Computed values

a learned potential, on a structure that the potential relaxed and DFT didn't predicts that Na2O7Zr3 (P21/m, #11) has a V_MLIP (MLIP-relaxed geometry, not DFT-relaxed) of 14.65 Å^3/atom, a MLFF formation energy E_form of the MLFF-optimised structure without DFT re-optimisation of -3.218 eV per atom and an energy relative to competing phases from a machine-learning potential, on a geometry optimized with the potential but not with DFT of 118 meV/atom.
r2SCAN+U gives Zn11Fe6Ti6O32 (R3) a maximum local magnetic moment of 3.92 Bohr magnetons, a net magnetization of 0.00 T and a min(E_non-FM) − EFM of -48 meV per magnetic atom.
r2SCAN+U gives O53Ta2Ti24 (C2, #5) a bulk modulus of 192 GPa.
RPA, on RPBE's structures predicts that the Ag3Pd(201) surface (Cmmm, #65) (sites: 1) has a ΔE_H* (RPA) of -0.15 eV.
HSE06 hybrid DFT predicts that B2MgO4 (I-4, #82) has a calculated electronic band gap of 8.59 eV.
r2SCAN meta-GGA gives monoclinic O2Zr (P21/c, #14) a calculated electronic band gap of 4.16 eV. Measurements on it find a band gap of 5.5 eV.
HSE06 hybrid DFT predicts that LiNaO (P4/nmm, #129) has a calculated minimum direct energy gap of 4.68 eV.
r2SCAN meta-GGA predicts that the (12-32) surface of Mg2Ni3Ga (R-3m) (no spin) has an E_vac − EF of 3.99 eV.
r2SCAN+rVV10 predicts that the AgSb2Se6(2-1-12) surface (P-31m, #162) has an E_vac − EF of 5.40 eV.
HSE06 hybrid DFT gives Nb3O8Rb (P21/m, #11) a calculated electronic band gap of 3.96 eV.
r2SCAN+rVV10 predicts that Cd5SeTe4 (P3m1, #156) has a D_calc of 5.74 g/cm3, a formation energy with respect to competing phases of 14 meV/atom and a cohesive energy of the solid of 2.48 eV per atom.
r2SCAN meta-GGA predicts that CrLiTe2 (P-3m1, #164) has a ΔEf of -0.75 eV per atom.
r2SCAN+rVV10 gives Cl4Li2Mg (Fd-3m, #227) a net magnetic moment μ of 0.00 μB per atom.
HSE06+D3 gives Cs6Sb2Se7 (P21, #4) a calculated electronic band gap of 2.23 eV.
r2SCAN meta-GGA gives Nb3O4V (Pm-3n, #223) a volume of 12.0 Å^3/atom.
r2SCAN meta-GGA gives the (10-10) surface of La3NiAlS7 (P63) (remark: on (10−10), C next to Ni, H to Ni and S) a r2SCAN CH4(g) dissociative chemisorption barrier of 1.4 eV, a DFT-r2SCAN reaction barrier for CH4 dissociation from the adsorbed molecular precursor of 1.61 eV and an energy of the CH4 dissociation transition state with the r2SCAN functional of 1.40 eV.